Calculated properties

We ran DFT-PBE on rhombohedral MnCdTe2 (R3m, rhombohedral) (antiferromagnetic order between adjacent (10-10) planes) and found that its calculated band gap is 1.1 eV. In the lab, MnCdTe2 (alloy, F-43m) shows a band gap of 2.2 eV (293 K, optical absorption edge).
We ran WC on trigonal In3P2As (P-3m1, trigonal) and found that its density of states within about 0.2 eV of the Fermi level is 0.487 states/eV per atom.